Simulation summary

Calculations on Mg2Zn5S7 (R3m) with PET-OMat-S (machine-learned potential) yield a formation energy per atom of -0.98 eV atom⁻¹.
Calculations on orthorhombic intermetallic NbWPt₂ (Pmmm) with DFT-PBEsol yield a room-temperature resistivity of 18.0 uOhm cm.
Calculations on rhombohedral cesium rubidium rhodium fluoride (Cs₂RbRhF₆) (R-3) (+1.5% [11-20]/[0001] shear strain) with DFT-PBEsol yield a static k value of 8.7.
With DFT-PBEsol, we obtain for tetragonal intermetallic Ti₄W (I4/m) an electronic density of states near the Fermi level (within about 0.2 eV) of 1.588 states/eV per atom.
Calculations on tetragonal lead oxide (PbO₂) (I4₁/amd) (+3% biaxial (100) strain at constant perpendicular cell length) with DFT-r2SCAN yield a ⟨dNN⟩ of 2.186 angstrom, a minimum first-shell distance around Pb of 2.181 angstrom and a distance from Pb to its farthest first-shell neighbor of 2.244 angstrom.
With r2SCAN50, we obtain for tetragonal magnesium lithium tin selenide (MgLi₂SnSe₄) (I-4) a calculated electronic band gap of 5.40 eV. Measurements on MgLi2SnSe4 (orthorhombic diamond-like, Pmn21) find a band gap of 2.62 eV (powder, 300 K, UV-vis-NIR diffuse reflectance).
With DFT-HSE06, we obtain for tetragonal niobium vanadium fluoride (NbVF₆) (I4/mmm) (-0.5% [110] uniaxial strain) (remark: doubtful) a calculated electronic band gap of 2.20 eV.
With DFT-HSE06, we obtain for orthorhombic intermetallic Ti₅VNiPd (Pmm2) ((100) biaxial strain, ε = +4.5%) (remark: without LO-TO splitting) a top zone-centre optical mode of 332 cm⁻¹.
Calculations on monoclinic titanium chromium nitride (TiCrN₂) (C2/m) with PBEsol+DMFT yield a calculated electronic band gap of 0.00 eV.
Calculations on orthorhombic intermetallic La₂PdIrIn₄ (Amm2) with SCAN (remark: doubtful: it includes the strain energy of another functional's geometry) yield a formation energy referenced to the Cmcm phases of LaIrIn₂ and LaPdIn₂ of 7.809 meV per atom.
Calculations on Sb2InGaS6 (R3) with SCAN+rVV10 yield a calculated electronic band gap of 1.14 eV.
Calculations on orthorhombic calcium zinc oxide (Ca₃ZnO₄) (Cmmm) (uniaxially strained by -2.4% along [001], zero transverse strain) with DFT-r2SCAN yield a ⟨dNN⟩ of 2.272 angstrom, a minimum first-shell distance around Zn of 2.217 angstrom and a distance from Zn to its farthest first-shell neighbor of 2.361 angstrom.